Formula; Symmetry; Case; measured; Functional; Result
tetragonal cobalt(II) telluride (CoTe); P4/nmm, no. 129; two-dimensional crystal, 4L; -; HSE06; calculated bandgap 0.00 eV
filled skutterudite BaFe4Sb12; -; -; a = 9.199 Å (powder X-ray diffraction); r²SCAN; lattice constant a 9.214 Å